Computed values

[r2SCAN] LaNiIO₆ (space group P312): bulk modulus B_0 = 135 GPa
[r2SCAN] SrPd2Zn3 (space group P6/mmm): bulk modulus B_0 = 89 GPa
[r2SCAN+rVV10] CuP4S3Br (space group P-1): bulk modulus B_0 = 16 GPa
[r2SCAN] SrMn₄O₈ (space group C2/m): bulk modulus B_0 = 81 GPa
[r2SCAN] La₃YMn₄Si₄ (space group P4mm): bulk modulus B_0 = 66 GPa
[r2SCAN] MgAlON (space group Pca21): bulk modulus B_0 = 161 GPa
[r2SCAN+rVV10] V₃Se₂ (space group I4/mmm): bulk modulus B_0 = 59 GPa
[r2SCAN+U] zircon gadolinium orthovanadate: bulk modulus B_0 = 134 GPa; vs measured: bulk modulus 114.6 GPa (powder, ultrasonic measurements)
[r2SCAN+rVV10] CdZnSe₂ (space group P4̄m2): bulk modulus B_0 = 60 GPa
[r2SCAN+rVV10] (C₄H₆O₄)(CH₄ON₂) (space group P1̄): bulk modulus B_0 = 16 GPa
[r2SCAN] L12 scandium trialuminide: bulk modulus B_0 = 94 GPa; vs measured: bulk modulus 91.5 GPa (L12 ordered cubic, 298 K)
[r2SCAN] LiSrN (space group P4₂/mmc): bulk modulus B_0 = 58 GPa